{"compound": "W4Mo3", "space_group": "C2/m", "system": "neutral W vacancy (next to 4 Mo and 4 W), 28-atom cell, Mo-rich", "method": "SevenNet-l3i5 (machine-learned potential)", "defect formation enthalpy ΔH_f [eV]": 3.34}
{"compound": "monoclinic K4InBr2Cl3", "space_group": "C2/m, #12", "method": "r²SCAN+D3(BJ)", "remark": "doubtful: it includes the strain energy of another functional's geometry", "mixing energy relative to K4InBr5 and K4InCl5 in the I4/m structure [meV atom⁻¹]": 6.025}
{"compound": "tetragonal Ni3CuAl2", "space_group": "P4/mmm, #123", "system": "neutral Ni antisite on the Cu site (Ni_Cu), supercell of 24 atoms", "method": "LDA", "remark": "doubtful: the average over energy may be far from the value at the Fermi level itself, and can even change the other way", "density of states within about 0.4 eV of the Fermi energy [states/eV per atom]": 0.572}
{"compound": "BaLa2FeS5", "space_group": "I4/mcm", "system": "Sb substituting for Fe, 1 in 4", "method": "SevenNet-l3i5 (machine-learned potential)", "substitution energy E_sub [eV]": 1.93}
{"compound": "monoclinic TiVSi4", "space_group": "C2/m, #12", "method": "SevenNet-l3i5 (machine-learned potential)", "remark": "without LO-TO splitting", "highest phonon wavenumber at q = 0 (without LO–TO splitting) [cm-1]": 422}
{"compound": "orthorhombic V15Co", "space_group": "Cmmm, #65", "experiment": "V0.9375Co0.0625 (alloy, Im-3m): shear modulus = 52.5 GPa (ultrasonic pulse-echo)", "method": "GGA-PBEsol", "density of states within about 0.4 eV of the Fermi energy [states/eV per atom]": 1.419, "Voigt–Reuss–Hill shear modulus [GPa]": 35.77, "Young's modulus (Voigt–Reuss–Hill average) [GPa]": 101.3, "Poisson's ratio (Voigt–Reuss–Hill average)": 0.417}
{"compound": "La2AuZn4Al3", "space_group": "P-4m2", "system": "neutral Au-on-Zn antisite (site 1 of 3), 30-atom cell, from the pure elements", "method": "SevenNet-l3i5 (machine-learned potential)", "defect formation enthalpy ΔH_f [eV]": -0.74}
{"compound": "tetragonal La2O", "space_group": "P4/mmm, #123", "system": "(110) slab, d_slab = 10.2 Å", "method": "GGA-PBEsol", "WF [eV]": 2.49}
{"compound": "monoclinic Tl2Pb2Se3", "space_group": "C2/m, #12", "method": "GGA-PBEsol", "remark": "without LO-TO splitting", "highest phonon wavenumber at q = 0 (without LO–TO splitting) [cm-1]": 152}
{"compound": "tetragonal LiRaAgAs2", "space_group": "I-4m2, #119", "method": "PET-MAD-S 1.6 (machine-learned potential)", "E_f [eV/atom]": -0.76}
{"compound": "Na2BaSrB2O6", "space_group": "Cm", "method": "GGA-PBEsol", "bulk elastic modulus [GPa]": 73}
{"compound": "6R-TaSe2", "system": "substitutional Hf on the Ta site (Hf_Ta) (site 2 of 2), x_Hf = 5.56%", "method": "TASK", "remark": "doubtful: the cells may differ in a second way, such as a distortion that only some of them made, so their differences needn't come from the stated change", "density of states within about 0.4 eV of the Fermi energy [states/eV per atom]": 0.429}